We ran DFT-HSE06 on Gd2BiO2 (space group I4/mmm) and found that its magnetic moment is 2.80 μB/atom.
We ran DFT (LDA) on tetragonal lead(II) oxide and found that its lowest optical phonon at the zone centre (negative if imaginary) is 91.02 cm⁻¹.
When Sc₃RuGa₂Al₃ (space group P6̄2m, hexagonal) is calculated with DFT-PBEsol, the elastic constant C33 is 180.4 GPa, the elastic constant C44 is 87.14 GPa, the Poisson's ratio (Hill average) is 0.236, the longitudinal speed of sound in a polycrystal is 6.348 km/s, the transverse speed of sound in a polycrystal is 3.731 km/s and the elastic Debye temperature is 476.3 K.
When Cu₂CdSnSeTe₃ (space group Cm, monoclinic) is calculated with DFT (LDA), the volume is 27.6 Å³/atom.
We ran DFT-r2SCAN on Ag₂H₆N₂IBr (space group Pm, monoclinic) and found that its static dielectric constant is 7.1.
When TlGaSSe (space group R3m, rhombohedral) is calculated with r²SCAN+D3(BJ), the volume is 25.6 Å³/atom.
We ran PET-OMat-S (machine-learned potential) on MgHgSn₂As₃P (space group P1, triclinic) ((001)-plane biaxial strain: +1.5%) and found that its lowest optical phonon at the zone centre (negative if imaginary) is 38.50 cm⁻¹.
When unstrained LaAlO3 (R-3c) is measured, the band gap is 5.6 eV (single crystal, optical measurement). When rhombohedral lanthanum aluminate (space group R3̄c, rhombohedral) (applied [11̄00]–[112̄0] shear of +2.25%) is calculated with GW (G0W0@HSE06), the computed band gap is 5.39 eV.
We ran HSE06+D3(BJ) on HfZr₂S₄Se₂ (space group P3̄m1, trigonal) and found that its computed smallest direct gap is 1.980 eV and its hole mass (harmonic mean over directions) is 0.380 m_e.
When VCr₃B₈ (space group P6/mmm, hexagonal) is calculated with MACE-MPA-0 (machine-learned potential), the bulk modulus is 258 GPa.
When unstrained Cu3AsS4 (phase not stated) is measured, the density is 4.37 g/cm³ (298 K, pycnometric). We ran DFT-r2SCAN on Cu₃AsS₄ (space group P4̄3m, cubic) (uniaxial strain ε = +2% along [110]) and found that its density is 4.464 g/cm³, its mean distance to the nearest neighbour is 2.276 Å, its shortest distance from As to its first shell of neighbours is 2.295 Å, its longest distance from As to its first shell of neighbours is 2.316 Å and its mean transverse strain is -0.629 %.
When alpha′-Ag3In (space group Pm-3m) is calculated with DFT-PBEsol, the lowest optical phonon at the zone centre (negative if imaginary) is 97.31 cm⁻¹.